Benchmark for K3Bi2V3O12 (C2/c)

Volume
- calculated, r2SCAN meta-GGA: 15.8 Å³/atom
- measured: 15.81 Å³/atom (diffraction)